At the DFT-PBE level, MoWS2Se2 (space group Cm) (+3.6% uniaxial strain parallel to [001]) (remark: doubtful) shows an electron effective mass m* of 0.70 m₀. According to PET-OMat-S (machine-learned potential), Cs5Cl3Br2 (space group Immm) has a min. optical phonon freq. at Γ (imag. as negative) of 27.32 cm-1. At the DFT-PBEsol level, Pd4GeGa (space group P-6m2) (lattice fixed to that of Pd4GeSi) shows a DOS near E_F (about ±0.2 eV) of 0.431 states/eV per atom. According to rev-vdW-DF2, Pb2SSe (space group Amm2) has an atomic volume of 27.4 Å^3/atom. At the DFT-PBEsol level, TaTi3Si4 (space group Pmmm) (-1.2% uniaxial strain parallel to [001]) shows an atomic volume of 14.5 Å^3/atom. At the PBE+D3(BJ) level, SnGeSe4 (space group P-3m1) shows a C33 of 29.48 GPa, a C44 of 10.16 GPa and a Poisson's ratio (Voigt–Reuss–Hill average) of 0.286. At the DFT-PBEsol level, SnZrBa2O6 (space group P4/mmm) (uniaxial [001] strain of +3%, laterally clamped) (remark: doubtful) shows an orientationally averaged effective hole mass (harmonic average) of 1.456 m₀. According to DFT-PBE, a two-dimensional crystal of PtAsF (uniaxially strained in-plane by +1.5%, normal to a shortest lattice vector) (remark: doubtful) has a CBM depth below vacuum of 4.12 eV. According to DFT-PBE, HfSnO4 (space group Cmmm) has a modulus of rigidity (Hill average) of 94.36 GPa, an E_VRH of 243.1 GPa, a Poisson's ratio (Voigt–Reuss–Hill average) of 0.288, a longitudinal wave speed c_L in a polycrystal of 6.342 km s⁻¹ and a shear sound speed (polycrystalline) of 3.460 km s⁻¹. According to RPBE, AgMo3 (space group P2/m) (-1.5% uniaxial strain parallel to [100]) has a DOS near E_F (about ±0.2 eV) of 0.772 states/eV per atom, an energy relative to the unstrained structure of 1.574 meV per atom and a tension-positive uniaxial stress of -2.083 GPa. According to DFT-PBEsol, Sn2NiPd (space group P-3m1) has a DOS near E_F (about ±0.2 eV) of 0.503 states/eV per atom and an average band velocity magnitude at E_F of 7.296 10⁵ m/s. According to DFT (LDA), PdFe (space group Pm-3m) (remark: not the ground state) has a formation energy from the elements of 0.17 eV atom⁻¹. At the DFT-r2SCAN level, ZnSnS2 (space group P4/mmm) shows a DOS near E_F (about ±0.2 eV) of 0.200 states/eV per atom. At the DFT-PBE level, Ba3ZrTi2O9 (space group Amm2) (-1% uniaxial strain along [100]) shows an energy relative to the unstrained structure of 0.829 meV per atom and a tension-positive uniaxial stress of -1.849 GPa. According to DFT-r2SCAN, Nb5N6 (space group P6_3/mcm) ((0001) in-plane biaxial strain of +1.5%) has a length of lattice vector a of 5.287 Å, a cell parameter along the c axis of 10.31 Å, a mass per unit volume of 7.296 g cm⁻³, an average nearest-neighbor distance of 2.160 Å, a shortest N–neighbor distance in the first coordination shell of 2.144 Å and a longest center-to-vertex distance in the N coordination polyhedron of 2.204 Å. In the lab, unstrained Nb5N6 (P63/mcm) shows a = 5.193, c = 10.38 Å (diffraction). At the DFT (LDA) level, Sc2YN3 (space group Immm) shows a modulus of rigidity (Hill average) of 153.8 GPa and an E_VRH of 369.0 GPa. According to DFT-PBE, rock salt scandium bismuthide (space group Fm-3m) has a B_0 of 59 GPa. According to DFT-r2SCAN, SnSi4C5 (space group P3m1) (remark: doubtful: it includes the strain energy of another functional's geometry) has a formation energy from the elements of -0.02 eV atom⁻¹. According to MACE-MPA-0 (machine-learned potential), Mg3Pb2As2O2 (space group I4/mmm) has an atomic volume of 19.1 Å^3/atom. According to DFT-PBE, SnCSi (space group Pm) has an atomic volume of 18.1 Å^3/atom. At the vdW-DF-C09 level, Hf2Mg3O7 (space group Cmc2_1) ((001) in-plane biaxial strain of +3%) shows an orientationally averaged effective hole mass (harmonic average) of 0.887 m₀. According to DFT-r2SCAN, CrNaTe2 (space group R-3m) (remark: doubtful: the gap is so narrow that the bands may be inverted) has an electron effective mass m* of 0.53 m₀. According to rev-vdW-DF2, dichromium pentoxide (space group Pmmn) (remark: doubtful) has a computed VBM–CBM gap of 0.46 eV. According to DFT-PBEsol, Al7Mo6 (space group R-3m) (+0.8% uniaxial strain parallel to [11-20]) has a DOS near E_F (about ±0.4 eV) of 0.566 states/eV per atom, an energy relative to the unstrained structure of 0.785 meV per atom and a tension-positive uniaxial stress of 2.243 GPa. At the r2SCAN+D3(BJ) level, InAlNSb (space group Pmm2) shows a computed VBM–CBM gap of 0.00 eV. At the vdW-DF-cx level, HfSeTe (space group P2/m) (-1.2% uniaxial strain parallel to [100]) shows an atomic volume of 26.8 Å^3/atom. According to vdW-DF-cx, MnCaSe3 (space group I4/m) (remark: not the ground state) has a magnetic moment per atom of 0.00 μ_B/atom. At the DFT-PBE level, La4BiSb (space group Cmcm) shows an atomic volume of 33.7 Å^3/atom. According to DFT-PBEsol, HfZrS4 (space group I-4m2) has a modulus of rigidity (Hill average) of 34.07 GPa, an E_VRH of 85.25 GPa, a C11 of 223.6 GPa, a C12 of 35.17 GPa and a C13 of 22.89 GPa. According to DFT-PBE, WRuIr2O8 (space group Cmmm) (+1% biaxial strain in the (010) plane) has a longest center-to-vertex distance in the Ir coordination polyhedron of 2.047 Å and an out-of-plane strain normal to (010) of -0.499 %. At the MACE-MPA-0+D3(BJ) (machine-learned potential) level, SnPbSr6O2 (space group P4/mmm) shows an atomic volume of 26.7 Å^3/atom. At the DFT-PBEsol level, Pd4SiGe3 (space group Pm) shows an atomic volume of 15.5 Å^3/atom.